First-principles data

DFT (r2SCAN) gives YbTlSe2 in P63/mmc (remark: 4f levels left out) a theoretical energy gap of 1.2 eV.

DFT-PBEsol predicts that InS in Pnnm (+3% [100] uniaxial strain, lateral dimensions fixed) (remark: doubtful: it relaxed to a cell whose proportions differ from the given one's by over 8%) has a theoretical energy gap of 1.0 eV. In experiments on unstrained InS (Pnnm), the band gap is 1.9 eV (single crystal, 300 K, optical measurements).